CrTiSiN (#160)
functional: HISS
mean density of states in a window of roughly ±0.2 eV centred on E_F: 0.372 states/eV per atom
spin polarization near E_F: -28.18 %
highest spin moment of any atom: 2.312 μB

hexagonal yttrium sesquioxide (#164), Ti incorporated on the Y sublattice (Ti_Y), on 1 of 18 sublattice sites
functional: DFT (PBEsol)
computed widest band gap in the vicinity of the Fermi level: 3.643 eV
computed gap between the highest occupied and lowest unoccupied levels: 0.000 eV
measured: undoped Y2O3 (cubic bixbyite, Ia-3): optical gap = 5.71 eV (powder, diffuse reflectance)

Ti4Ag5Au (Amm2)
functional: r2SCAN meta-GGA
mean density of states in a window of roughly ±0.4 eV centred on E_F: 0.667 states/eV per atom
spin polarization near E_F: 11.49 %
highest spin moment of any atom: 0.815 μB

IrRhZnSn (F-43m), (110) surface, 11.0 Å film
functional: r²SCAN+SOC
remark: doubtful: it includes the strain energy of another functional's geometry
surface energy per unit area: 1.24 J/m2

BaPdCuGa₂ (#67)
functional: r2SCAN meta-GGA
mean density of states in a window of roughly ±0.4 eV centred on E_F: 0.491 states/eV per atom

CdZn₄S₂Te₃ (#8)
functional: WC
electron band mass: 0.10 m₀

In₅AlAs₄Sb₂ (#1), Se incorporated on the Sb sublattice (Se_Sb) (next to 1 Al and 3 In), on 1 of 4 sublattice sites
functional: HSE06 hybrid DFT
remark: doubtful: it includes the strain energy of another functional's geometry
energy of substitution: -0.19 eV

Ba₃Sc₂Cu₂O₅S₂ (#139), neutral Sc antisite on the Cu site (Sc_Cu), periodic cell with 28 atoms
functional: HSE06 hybrid DFT
remark: doubtful: the moment doesn't fit the electron count, so bands are partly filled on this k-mesh
computed widest band gap in the vicinity of the Fermi level: 2.221 eV
computed gap between the highest occupied and lowest unoccupied levels: 0.000 eV
total spin magnetic moment of the cell: 1 μB
highest spin moment of any atom: 0.519 μB
measured: undoped Ba3Sc2Cu2O5S2 (I4/mmm): band gap = 3.27 eV (powder, diffuse reflectance)

Sc2Te3 (C2/m), (010) surface, 6.1 Å film
functional: DFT-LDA
remark: doubtful: it includes the strain energy of another functional's geometry
surface energy per unit area: 0.55 J/m2

ZrTa₃C₄ (#47), neutral vacant Ta site (Va_Ta) (site 1 of 2), 32-atom host supercell, chemical potentials taken from the elemental phases
functional: SevenNet-l3i5 (machine-learned potential)
E_f: 4.80 eV

NiSn₂ (#62), (010) face, thickness t = 6.0 Å
functional: r2SCAN meta-GGA
surface energy per unit area: 0.73 J/m2

ZnCuAl₄O₈ (#216)
functional: r²SCAN+SOC
magnetic moment: 0.07 μ_B/atom

Y2PdAuAl4 (Amm2), neutral Y vacancy (next to 10 Al, 2 Au, 3 Pd and 2 Y), 32-atom cell
functional: TPSS
mean density of states in a window of roughly ±0.4 eV centred on E_F: 0.402 states/eV per atom

MgCdSeTe (R3m), (11-20) surface, 8.8 Å film
functional: HSE06 hybrid DFT
electron affinity (EA): 3.44 eV

MgPtAs (#216), (110) face, thickness t = 10.7 Å
functional: DFT (PBEsol)
mean density of states in a window of roughly ±0.2 eV centred on E_F: 0.337 states/eV per atom

stannite Cu₂CdGeTe₄, Pt incorporated on the Cu sublattice (Pt_Cu), on 1 of 8 sublattice sites
functional: mBEEF
remark: doubtful: it includes the strain energy of another functional's geometry
energy of substitution: 0.41 eV

RhCo₅Ni₂ (#59)
functional: r2SCAN meta-GGA
remark: doubtful: it includes the strain energy of another functional's geometry
E_f: -0.03 eV per atom

Sr₆Sb₃O₂ (#139), (101) face, thickness t = 9.7 Å
functional: AM05
computed energy gap: 0.00 eV

Mg₂Si₂PAs₃ (#5), Ge incorporated on the P sublattice (Ge_P), on 1 of 4 sublattice sites
functional: DFT (PBEsol)
energy of substitution: 1.72 eV

orthorhombic tricopper germanide, (100) face, thickness t = 6.2 Å
functional: DFT (PBEsol)
mean density of states in a window of roughly ±0.2 eV centred on E_F: 0.388 states/eV per atom

LaYO₂ (#166)
functional: DFT (PBEsol)
lowest zone-centre optic mode frequency (negative when imaginary): 93.85 cm-1

Cd2AlBiO6 (R3), Ag substituting for Cd (site 2 of 2), 1 in 8
functional: r²SCAN+D3(BJ)-ATM
total spin magnetic moment of the cell: 1 μB
highest spin moment of any atom: 0.417 μB

Ca₂MgZn₄Ge₃ (#115), neutral Mg antisite on the Ca site (Mg_Ca), periodic cell with 30 atoms
functional: r2SCAN meta-GGA
average outward displacement of the defect's nearest neighbors: -0.013 Å
maximum host-atom displacement Δr_max: 0.077 Å

K₂AgVSe₄ (#70), (100) face, thickness t = 7.3 Å
functional: r2SCAN meta-GGA
workfunction: 4.14 eV